Computed values

PET-OMat-S (machine-learned potential) predicts that ordered InP0.75Sb0.25 in #160 has a lowest Γ-point phonon frequency excluding acoustic modes (imaginary reported as negative) of 18.87 cm-1.
r²SCAN gives the In_Sb defect in LaNiRhSbSn in #67 (1/6 substitution) a D(E) averaged from about 0.4 eV below to about 0.4 eV above EF of 0.546 states/eV per atom.
vdW-DF3-opt2 gives a sheet of WReS4 in Pmmn (3 layers) a vacuum work function of 4.58 eV.
PBEsol predicts that CaCdNb4O12 in C2/m (remark: doubtful) has a directional harmonic mean hole mass ⟨1/mh*⟩⁻¹ of 1.326 m_e.
r²SCAN+SOC gives the S_Se defect (site 2 of 8) in Se8V9 in #1 (1/16 substitution) a D(E) averaged from about 0.4 eV below to about 0.4 eV above EF of 0.603 states/eV per atom.
r²SCAN+D3(BJ) gives substitutional vanadium on the tantalum site in tantalum(IV) sulfide in #166 (1/8 substitution) (remark: doubtful: it includes the strain energy of another functional's geometry) a ΔE_sub of -0.01 eV.
LDA gives the (110) surface of CdPo in F-43m (9.5 Å film) a valence band maximum below the vacuum level of 5.12 eV.
r²SCAN gives the (001) surface of Pd7Cu4In in P-1 (6.6 Å film) a vacuum work function of 4.99 eV.
vdW-DF-cx predicts that Zr substituting for La (15-fold site) in LaPtSn2 in P21/m (1 in 8) has a D(E) averaged from about 0.4 eV below to about 0.4 eV above EF of 0.387 states/eV per atom.
PBEsol predicts that the (100) surface of V8Cr in I4/mmm (17.7 Å film) has a D(E) averaged from about 0.2 eV below to about 0.2 eV above EF of 1.331 states/eV per atom.
LDA (VWN) gives the (110) surface plane of CuGa2Ru in #123 (8.8 Å thick layer) a D(E) averaged from about 0.2 eV below to about 0.2 eV above EF of 0.490 states/eV per atom.
SCAN+rVV10 gives B3 lithium chloride an E_f of -2.13 eV/atom. Experiment gives LiCl (Fm-3m) a formation enthalpy of -408.5 kJ/mol (compiled standard enthalpy).
r²SCAN gives the (001) surface plane of calcium nitride in #12 (15.1 Å thick layer) a surface energy γ of 1.65 J m⁻².
WC predicts that the (10-11) surface plane of CrF6Tl2 in #164 (10.4 Å thick layer) (remark: doubtful: it includes the strain energy of another functional's geometry) has a surface energy γ of 0.20 J m⁻².
HSE06 gives Bi substituting for Mn in thortveitite-type Mn2P2O7 in C2/m (1 in 8) (remark: not the ground state; doubtful: it includes the strain energy of another functional's geometry) a ΔE_sub of 4.07 eV.
r²SCAN+D3(BJ) gives a neutral O interstitial in W2S3Se in Imm2 (24-atom cell) a calculated largest energy gap near the Fermi level of 0.693 eV and a calculated energy gap between occupied and unoccupied states of 0.693 eV.
PBEsol gives ScPdAuZn in F-43m a C44 of 50.85 GPa and an isotropic Poisson ratio (VRH) of 0.406.
PET-OMat-S (machine-learned potential) gives the (001) surface plane of cobalt aluminide in #198 (9.1 Å thick layer) a surface energy γ of 1.97 J m⁻².
HSE06 gives the (10-10) surface plane of Ca3Ge2In3Rh in #189 (6.3 Å thick layer) a calculated bandgap of 0.00 eV.
r²SCAN gives the (11-20) surface plane of GaO3Si in #162 (9.4 Å thick layer) a surface energy γ of 1.28 J m⁻².
r²SCAN gives CuSb2Ti5 in #15 a unit-cell parameter a of 11.59 angstrom, a lattice parameter b of 10.40 angstrom and a lattice parameter c of 5.127 angstrom.
HISS gives the (001) surface plane of CuPtZn3 in #15 (6.5 Å thick layer) (remark: doubtful: it includes the strain energy of another functional's geometry) a surface energy γ of 1.13 J m⁻².
r²SCAN gives H6LaNaOs in #216 a unit-cell parameter a of 7.328 angstrom.
r²SCAN predicts that the Sr_Y defect in yttrium tetraboride in #127 (1/8 substitution) has a D(E) averaged from about 0.4 eV below to about 0.4 eV above EF of 0.118 states/eV per atom.
PBEsol predicts that the Co_Au defect in gold in #229 (1.85% Co-doped) has a D(E) averaged from about 0.4 eV below to about 0.4 eV above EF of 0.334 states/eV per atom, a spin polarisation in the vicinity of the Fermi level of -15.95 %, a total magnetization of the cell of 2.117 μ_B and a largest atomic spin magnetic moment of 1.823 μ_B.
HSE06 gives the P_Te defect in ordered BeSe0.5Te0.5 in #122 (1/16 substitution) (remark: doubtful: it includes the strain energy of another functional's geometry) a ΔE_sub of 1.71 eV.
AM05 predicts that the Si_Nb× defect in GeNbSi3W in #99 (relative to the pure elements, supercell of 24 atoms) (remark: doubtful: it includes the strain energy of another functional's geometry) has an E_f of 4.23 eV.
PBEsol predicts that the Si_Ti defect in Ni4Ti3 in #148 (1/12 substitution) has a ΔE_sub of -0.59 eV.
GAM gives MnNiS3Se in #8 a magnetization M of 0.44 μB/atom.
PBEsol gives the (110) surface plane of Cu4Zn5 in #139 (11.2 Å thick layer) (remark: doubtful) a D(E) averaged from about 0.2 eV below to about 0.2 eV above EF of 0.248 states/eV per atom.
optB88-vdW predicts that the (001) surface plane of Ba3Pd4Zn4 in #217 (7.9 Å thick layer) has a D(E) averaged from about 0.2 eV below to about 0.2 eV above EF of 0.479 states/eV per atom.
PBEsol predicts that the (100) surface plane of AsTeU in #129 (4.1 Å thick layer) has a vacuum work function of 4.98 eV.